DFT results

Calculations on hcp Hf with PBE yield a volume of 22.6 Å3/atom. Experiment gives it a volume of 22.35 Å³/atom (diffraction).